Computed values

ordered Ga0.8Al0.1In0.1As [No. 81] was studied in PET-OMat-S (machine-learned potential), where its shear modulus (Hill average) equals 35.63 GPa, its Young's modulus (Hill average) equals 88.73 GPa, its highest zone-centre vibration of the computed cell equals 326.0 cm⁻¹ and its energy of mixing from Ga4AlAs5 and Ga4InAs5 in the I-4 structure equals 2.292 meV/atom.

Within DFT (LDA), zincblende GeC [No. 216] is found to have a shear modulus (Hill average) of 157.0 GPa, a Young's modulus (Hill average) of 373.9 GPa, an elastic constant C11 of 346.7 GPa, an elastic constant C12 of 128.8 GPa, an elastic constant C44 of 200.6 GPa and a Poisson's ratio (Hill average) of 0.191.

Within DFT (PBEsol), In2Ga5P7 [Imm2] is found to have a shear modulus (Hill average) of 45.41 GPa, a Young's modulus (Hill average) of 114.2 GPa, a Poisson's ratio (Hill average) of 0.257 and a Vickers hardness (empirical estimate) of 6.857 GPa.

Within EAM (force field), Co2 Cu3 [No. 71] is found to have a shear modulus (Hill average) of 57.34 GPa and a Young's modulus (Hill average) of 150.2 GPa.

Within MACE-MPA-0 (machine-learned potential), MgHg4S5 [I-4m2] is found to have a shear modulus (Hill average) of 15.64 GPa, a Young's modulus (Hill average) of 42.41 GPa, an elastic constant C11 of 76.73 GPa, an elastic constant C12 of 27.63 GPa, an elastic constant C13 of 43.58 GPa and an elastic constant C33 of 58.82 GPa.

Within DFT (PBEsol), Al1 In1 O3 [No. 9] is found to have a shear modulus (Hill average) of 39.43 GPa, a Young's modulus (Hill average) of 103.1 GPa, a Poisson's ratio (Hill average) of 0.308, a longitudinal speed of sound in a polycrystal of 5.822 km/s and a transverse speed of sound in a polycrystal of 3.068 km/s.

Within PET-MAD-S 1.6 (machine-learned potential), Nb1 P2 V1 [No. 44] is found to have a shear modulus (Hill average) of 112.8 GPa and a Young's modulus (Hill average) of 278.1 GPa.

Within DFT (PBEsol), Al1 N4 Sc2 Y1 [No. 8] is found to have a shear modulus (Hill average) of 122.2 GPa, a Young's modulus (Hill average) of 300.2 GPa, a Poisson's ratio (Hill average) of 0.228, a longitudinal speed of sound in a polycrystal of 8.527 km/s and a transverse speed of sound in a polycrystal of 5.062 km/s.

As1 P1 Sn1 Zn1 [No. 9] was studied in MACE-MPA-0+D3(BJ) (machine-learned potential), where its shear modulus (Hill average) equals 29.72 GPa, its Young's modulus (Hill average) equals 78.74 GPa, its highest zone-centre vibration of the computed cell equals 332.3 cm⁻¹, its energy of mixing from ZnSnAs2 and ZnSnP2 in the I-42d structure equals -0.663 meV/atom, its Poisson's ratio (Hill average) equals 0.325 and its longitudinal speed of sound in a polycrystal equals 4.761 km/s.

cubic GaSb was studied in DFT (PBE), where its shear modulus (Hill average) equals 29.07 GPa, its Young's modulus (Hill average) equals 71.75 GPa, its elastic constant C11 equals 72.93 GPa, its elastic constant C12 equals 30.99 GPa and its elastic constant C44 equals 36.17 GPa. In the lab, it shows a shear modulus of 34 GPa (polycrystal, 298 K), a Young's modulus of 76 GPa (cubic, 298 K), a C11 of 88.34 GPa (single crystal, 300 K), a C12 of 40.3 GPa (cubic) and a C44 of 43.22 GPa (cubic).

Mo1 Nb1 O4 [No. 14] was studied in PET-OMat-S (machine-learned potential), where its shear modulus (Hill average) equals 96.69 GPa, its Young's modulus (Hill average) equals 252.4 GPa and its highest zone-centre vibration of the computed cell equals 712.1 cm⁻¹.

Within PET-OMat-S (machine-learned potential), Al5 Ni2 Pt1 Ru2 [No. 123] is found to have a shear modulus (Hill average) of 81.24 GPa, a Young's modulus (Hill average) of 210.9 GPa, an elastic constant C11 of 237.4 GPa, an elastic constant C12 of 146.2 GPa, an elastic constant C13 of 129.6 GPa and an elastic constant C33 of 285.6 GPa.